Simulation summary

At the PBE+D3(BJ) level, the (0001) surface of hcp Zn (space group P63/mmc) (12.3 Å film) shows an E$_{vac}$ − E$_{F}$ of 4.0 eV. In the lab, it shows a work function of 4.26 eV ((0001) face, photoelectric). According to PBE, Sb substituting for Ge in SnGe2SiO8 (space group C2) (1 in 4) has a computed max. energy gap near E$_{F}$ of 1.478 eV and a computed E$_{LUMO}$ − E$_{HOMO}$ of 0.337 eV. At the PBE+D3(BJ) level, a 2D slab of BiSbSe$_{3}$ (space group R3m, No. 160) (1 ML) (remark: doubtful) shows an E$_{vac}$ − E$_{CBM}$ of 4.9 eV. According to SCAN, the (11$\bar{2}$0) face of Al$_{4}$AsSb$_{3}$ (space group R3m, No. 160) (10.7-Å-thick slab) (remark: doubtful: it includes the strain energy of another functional's geometry) has a surface energy per unit area of 0.7 J m⁻². According to PBEsol, the (111) face of SrCa$_{3}$ (space group Pm$\bar{3}$m, No. 221) (12.9-Å-thick slab) (remark: doubtful) has an electronic density of states near the Fermi level (within about 0.2 eV) of 1.498 states/eV per atom. According to HSE06@PBE, a neutral zinc vacancy defect (v$_{Zn}$) (site 1 of 2) in Zn$_{3}$BeO$_{4}$ (space group I$\bar{4}$2m, No. 121) (supercell size: 32 atoms) (remark: doubtful) has a computed max. energy gap near E$_{F}$ of 1.607 eV. According to r2SCAN, AlH$_{3}$ (space group Fd$\bar{3}$m, No. 227) has an E$_{f}$ of -0.1 eV atom⁻¹. Experiment gives it a formation enthalpy of -7.99 kJ/mol (by differential scanning calorimetry). According to PBEsol, Sn$_{3}$Ag$_{5}$Pd$_{2}$Co$_{2}$ (space group P3m1, No. 156) has a mean atomic volume of 16 Å³/atom. At the PET-OMat-S+D3(BJ) (machine-learned potential) level, GaIn$_{2}$Sb$_{3}$ (space group I$\bar{4}$m2, No. 119) shows a mean atomic volume of 33 Å³/atom. At the PBEsol level, InPd$_{3}$Au (space group Cm, No. 8) shows an electronic density of states near the Fermi level (within about 0.4 eV) of 0.598 states/eV per atom. At the MACE-MPA-0 (machine-learned potential) level, a neutral oxygen vacancy defect (v$_{O}$) (site 3 of 3) in SnSi$_{2}$O$_{6}$ (space group C2, No. 5) (relative to the pure elements, supercell of 36 atoms) shows an E$_{form}$ of 4.2 eV. According to PBEsol, a neutral hafnium vacancy defect (v$_{Hf}$) in a sheet of HfNI (biaxial strain ε$_{∥}$ = -2%, cell size 24 atoms) (remark: doubtful: the moment doesn't fit the electron count, so bands are partly filled on this k-mesh) has a computed max. energy gap near E$_{F}$ of 1.194 eV and a computed E$_{LUMO}$ − E$_{HOMO}$ of 0.000 eV. At the r2SCAN level, CrF$_{3}$ (space group R$\bar{3}$c, No. 167) shows a largest single-site spin moment (m$_{max}$) of 2.863 Bohr magnetons. Measurements on it find an ordered moment of 3 μB (rhombohedral VF3 type, for Cr, neutron diffraction). At the RPBE level, the (110) face of cubic AlN (space group F$\bar{4}$3m, No. 216) (10.9-Å-thick slab) shows a VBM depth below vacuum of 5.5 eV. Experiment gives AlN (P63mc) an ionisation energy of 9.5 eV (air-exposed epitaxial film, unchanged after sputter and anneal, synchrotron ARUPS). At the PET-OMat-S (machine-learned potential) level, AgRh (space group P4/mmm) shows a mean atomic volume of 16 Å³/atom. According to PBEsol, the (001) surface of IrCo2 (space group C2/c) (10.4 Å film) has a magnetization M of 1.3 μB/atom. At the LDA level, lead on the indium site (Pb$_{In}$) (next to 4 As and 2 P) in In$_{3}$P$_{2}$As (space group I4/mmm, No. 139) (doped with 16.7% lead) shows an electronic density of states near the Fermi level (within about 0.4 eV) of 0.508 states/eV per atom. At the PBEsol level, a neutral Al vacancy in InAlP2 (space group P-4m2) (32-atom cell, from the pure elements) shows an E$_{form}$ of 5.0 eV. According to PBEsol, Zn6As2PBr3 (space group P1) has a directionally averaged hole effective mass (harmonic mean) of 0.444 m0. At the LDA level, a neutral titanium vacancy defect (v$_{Ti}$) (next to 1 C and 2 N) in Ti$_{4}$CN (space group Cmmm, No. 65) (supercell size: 24 atoms) shows a mean radial displacement of the defect's first coordination shell (positive outward) of 0.051 Å and a largest displacement of a host atom of 0.118 Å. According to PBE, the (0001) face of SnO$_{2}$ (space group P3$_{2}$21, No. 154) (8.5-Å-thick slab) has a mean NN distance of 1.976 Å, a height difference between the highest and lowest nuclei in the film of 6.115 Å and a minimum interatomic distance of 1.940 Å. At the r²SCAN+rVV10 level, VNb$_{2}$Ta$_{3}$N$_{6}$ (space group P$\bar{6}$, No. 174) shows an electronic density of states near the Fermi level (within about 0.4 eV) of 0.151 states/eV per atom. According to MACE-MPA-0 (machine-learned potential), SnHfGe$_{2}$O$_{8}$ (space group C222, No. 21) has a K$_{0}$ of 154 GPa. At the WC level, chlorine on the sulfur site (Cl$_{S}$) in CrNaS$_{2}$ (space group R$\bar{3}$m, No. 166) (-3% biaxial strain in the (0001) plane, 1/14 doping) shows a computed max. energy gap near E$_{F}$ of 0.653 eV and a computed E$_{LUMO}$ − E$_{HOMO}$ of 0.000 eV.